Computed values

formula, space group, system, expt., functional, atomic volume [Å³/atom]
SnGeS2Te2, No. 6, at 4.5 GPa, -, PBE+D3, 23
ZrGeSi2O8, No. 10, -2% biaxial strain in the (100) plane, -, DFT (PBE), 9
ZnSiN2, P3m1, at 5 GPa, -, DFT (r2SCAN), 10
SnAl2GeO6, R3, -1.2% biaxial strain in the (0001) plane, -, MACE-MPA-0 (machine-learned potential), 10
stishovite (SiO2), P42/mnm, at 8 GPa, SiO2 (P42/mnm) at ambient pressure: volume = 7.76 Å³/atom (diffraction), PET-OMat-S (machine-learned potential), 8
YSc2N3, No. 15, -, -, PET-OMat-S (machine-learned potential), 13
sinoite (Si2N2O), -, +1% uniaxial strain along [100], unstrained Si2N2O (Cmc21): volume = 11.81 Å³/atom (diffraction), PET-MAD-S 1.6+D3(BJ) (machine-learned potential), 12
Cu2TlS2, No. 139, -, volume = 19.09 Å³/atom (diffraction), DFT (PBE), 20